Simulation summary

Formula & Symmetry & Case & Theory & Volume [Å³/atom] & experimental value \\
\hline
bcc Fe & - & - & DFT (PBE) & 11.3 & volume = 11.78 Å³/atom (diffraction) \\
Mg$_2$Cd$_2$SeTe$_3$ & Cm & -1.6% [001] uniaxial strain & DFT (PBEsol) & 31.7 & - \\
KNaI2 & R-3m & -3% biaxial strain in the (0001) plane & RPBE & 42.4 & - \\
YNi$_2$Al$_3$ & P6/mmm & -1.5% equibiaxial strain in (11-20) & DFT (PBEsol) & 15.2 & - \\
HfZr$_5$N$_6$ & C2/m & - & DFT (PBE) & 12.1 & - \\
AlNO$_4$ & P3$_2$21 & - & DFT (PBEsol) & 9.8 & - \\
CuSnO$_3$ & R-3 & - & r2SCAN meta-GGA & 11.3 & - \\
SnSi$_2$C$_3$ & P3m1 & - & DFT (PBE) & 12.7 & - \\
PbZnSSe & P3m1 & -1.5% [1-100] uniaxial strain & PBE+D3(BJ) & 25.1 & - \\
Cd$_6$SeTe$_5$ & P3m1 & - & DFT-LDA & 32.5 & - \\
rock salt SiC & Fm-3m & - & SCAN & 8.2 & SiC (24-layer polytype, R3m): volume = 10.37 Å³/atom (diffraction) \\
PbSnO$_3$ & R3m & - & MACE-MPA-0 (machine-learned potential) & 14.4 & PbSnO3 (Fd-3m): volume = 15.39 Å³/atom (diffraction) \\